Computed values

W3Mo2CrN6 (space group C2/m, monoclinic), +1.2% biaxial strain in the (001) plane by DFT (PBE) -> length of lattice vector a 12.47 Å, b 2.898 Å, lattice parameter c 7.460 Å, mass density 12.01 g cm⁻³, avg. NN distance rNN 2.152 Å, minimum first-shell coordination distance d_min of N 2.125 Å
GaAl3O6 (space group Cm), +0.8% uniaxial strain along [001] by DFT (PBEsol) -> length of lattice vector a 11.90 Å, b 2.961 Å, lattice parameter c 5.727 Å, mass density 4.184 g cm⁻³, avg. NN distance rNN 1.804 Å, minimum first-shell coordination distance d_min of Al 1.767 Å
hcp Ni (space group P63/mmc), -1.6% uniaxial strain along [1-100] by DFT (PBEsol) -> length of lattice vector a 2.421 Å, lattice parameter c 4.027 Å, mass density 9.428 g cm⁻³, avg. NN distance rNN 2.421 Å, minimum first-shell coordination distance d_min of Ni 2.421 Å, maximum first-shell Ni–neighbour separation r_max 2.462 Å [expt.: unstrained Ni (fcc, Fm-3m): density 8.91 g/cm³ (298 K); unstrained Ni (α, hcp, P63/mmc): a = 2.5, c = 4.09 Å]
SnWO5 (space group Pm), -1.5% biaxial strain in the (001) plane by DFT (PBEsol) -> length of lattice vector a 3.737 Å, b 3.721 Å, lattice parameter c 6.731 Å, mass density 6.825 g cm⁻³, avg. NN distance rNN 1.891 Å, minimum first-shell coordination distance d_min of Sn 1.953 Å
MnPtNi6 (space group Fm-3m), +2.4% biaxial strain in the (111) plane by DFT (PBEsol) -> length of lattice vector a 7.210 Å, mass density 10.68 g cm⁻³, avg. NN distance rNN 2.517 Å, minimum first-shell coordination distance d_min of Pt 2.517 Å, maximum first-shell Pt–neighbour separation r_max 2.580 Å, out-of-plane strain ε⊥ for the (111) orientation -1.386 %
AlBN2 (space group Amm2), at 2 GPa by PBE+D3(BJ) -> length of lattice vector a 5.940 Å, b 2.765 Å, lattice parameter c 14.96 Å, mass density 2.668 g cm⁻³, avg. NN distance rNN 1.556 Å, minimum first-shell coordination distance d_min of B 1.378 Å
CdMnSSe (space group R3m, rhombohedral), -1% biaxial strain in the (0001) plane by DFT (PBEsol) -> length of lattice vector a 3.739 Å, lattice parameter c 18.90 Å, mass density 6.058 g cm⁻³, avg. NN distance rNN 2.617 Å, minimum first-shell coordination distance d_min of S 2.553 Å, maximum first-shell S–neighbour separation r_max 2.712 Å
GeSi2N4 (space group P2_1/m, monoclinic), -3.6% biaxial strain in the (001) plane by DFT (PBEsol) -> length of lattice vector a 7.486 Å, b 2.869 Å, lattice parameter c 7.911 Å, mass density 4.100 g cm⁻³, avg. NN distance rNN 1.733 Å, minimum first-shell coordination distance d_min of Si 1.716 Å
LuNiCd3 (space group Pm-3m, cubic) by DFT (PBE) -> length of lattice vector a 6.717 Å
PrNi2Sb2 (space group P4/nmm, tetragonal) by DFT (PBE) -> length of lattice vector a 4.488 Å, lattice parameter c 10.03 Å
La2PdCuSb4 (space group P-4m2, tetragonal), +3% biaxial strain in the (001) plane by DFT (PBEsol) -> length of lattice vector a 4.549 Å, lattice parameter c 9.697 Å, mass density 7.737 g cm⁻³, avg. NN distance rNN 2.962 Å, minimum first-shell coordination distance d_min of Cu 2.685 Å, maximum first-shell Cu–neighbour separation r_max 2.685 Å
L12 Fe3Ga by DFT (PBEsol) -> length of lattice vector a 3.599 Å, mass density 8.448 g cm⁻³, avg. NN distance rNN 2.545 Å [expt.: a = 3.679 Å (diffraction)]
NiSnNb2O8 (space group C2/m, monoclinic), -0.5% biaxial strain in the (001) plane by DFT (PBE) -> length of lattice vector a 8.856 Å, b 5.892 Å, lattice parameter c 6.414 Å, mass density 4.875 g cm⁻³, avg. NN distance rNN 1.880 Å, minimum first-shell coordination distance d_min of O 1.777 Å
ordered Hg0.5Zn0.5Se (space group R3m, rhombohedral) by DFT-LDA -> length of lattice vector a 4.111 Å, lattice parameter c 20.35 Å, mass density 7.093 g cm⁻³, avg. NN distance rNN 2.473 Å
DyFe10Si2 (space group Immm, orthorhombic) by DFT (PBE) -> length of lattice vector a 4.731 Å, b 8.292 Å, lattice parameter c 8.343 Å
CrN (space group I4/mmm, tetragonal), -1.5% biaxial strain in the (001) plane by DFT (PBEsol) -> length of lattice vector a 2.841 Å, lattice parameter c 4.078 Å, mass density 6.662 g cm⁻³, avg. NN distance rNN 2.009 Å, minimum first-shell coordination distance d_min of Cr 2.009 Å, maximum first-shell Cr–neighbour separation r_max 2.039 Å [expt.: unstrained CrN (NaCl type, Fm-3m): density 6.1 g/cm³ (X-ray density, X-ray powder diffraction)]